Simulation summary

formula  symmetry  case  method  remark  result  observed
barium bismuthate  Pm-3m  -  MACE-MPA-0 (machine-learned potential)  -  isotropic shear modulus μ (Hill approximation) 59.47 GPa; Young's modulus E in the Hill approximation 151.7 GPa; elastic stiffness c11 225.8 GPa; elastic stiffness c12 55.95 GPa; elastic stiffness c44 46.71 GPa; ν<sub>H</sub> 0.275  -
MgZnGa<sub>2</sub>Al<sub>2</sub>O<sub>8</sub>  Imm2  (001) in-plane biaxial strain of -0.5%  GW (G0W0@r2SCAN)  -  calculated energy gap 6.11 eV  -
Ag2Te2O7  Imma  -0.75% biaxial strain in the (001) plane  r2SCAN  -  energy difference ΔE with respect to the unstrained lattice 1.108 meV per atom; mean in-plane stress (negative in compression) -1.716 GPa  -
HfMnCoSn  F-43m  -  PBEsol  -  E<sub>form</sub> -0.26 eV atom⁻¹  -
SrBiFeTiO<sub>6</sub>  R3  -  MS2  not the ground state; doubtful: it includes the strain energy of another functional's geometry  E<sub>form</sub> -2.31 eV atom⁻¹  -
PuGa<sub>2</sub>  P6/mmm  -  HSE06  doubtful: it relaxed to a cell whose proportions differ from the given one's by over 8%  average volume per atom 21.0 A^3/atom  -
LiHgPS<sub>4</sub>  I-4  -  AM05  -  E<sub>form</sub> -0.47 eV atom⁻¹  -
TiMo<sub>3</sub>S<sub>2</sub>Te<sub>6</sub>  P3m1  at 3 GPa  rSCAN  -  DOS within ~0.4 eV of E<sub>F</sub> 0.294 states/eV per atom  -
TiPd  P4/mmm  -  PBEsol  -  DOS within ~0.2 eV of E<sub>F</sub> 1.331 states/eV per atom; average band velocity magnitude at E<sub>F</sub> 3.555 10⁵ m/s  -
Fe2NiSi  P4/mmm  -  PET-OMat-S (machine-learned potential)  -  E<sub>form</sub> -0.31 eV atom⁻¹  -
cubic perovskite BTO  -  under +3% shear between [001] and [110]  PBEsol0  -  calculated smallest valence-to-conduction band gap at the same k-point 3.778 eV  unstrained BaTiO3 (Pm-3m): band gap 3.41 eV (thermal gap from high-temperature equilibrium conductivity (above 600 C), conductivity minimum vs PO2)
NbIr  P4/mmm  -  vdW-DF3-opt2  -  average volume per atom 15.8 A^3/atom  volume 15.68 Å³/atom (diffraction)
Ru<sub>2</sub>CuAl<sub>4</sub>  I4/mmm  -  r2SCAN+rVV10  -  average volume per atom 14.0 A^3/atom  -
TaNb<sub>2</sub>MoC<sub>4</sub>  P-1  C2/m atomic arrangement  r2SCAN  -  DOS within ~0.4 eV of E<sub>F</sub> 0.348 states/eV per atom  -
silver metasilicate  P2<sub>1</sub>2<sub>1</sub>2<sub>1</sub>  (001) in-plane biaxial strain of +1.5%  SevenNet-l3i5 (machine-learned potential)  -  energy difference ΔE with respect to the unstrained lattice 1.266 meV per atom; mean in-plane stress (negative in compression) 0.965 GPa  -
HfPSe  Immm  -  r2SCAN  doubtful: it includes the strain energy of another functional's geometry  E<sub>form</sub> -1.24 eV atom⁻¹  -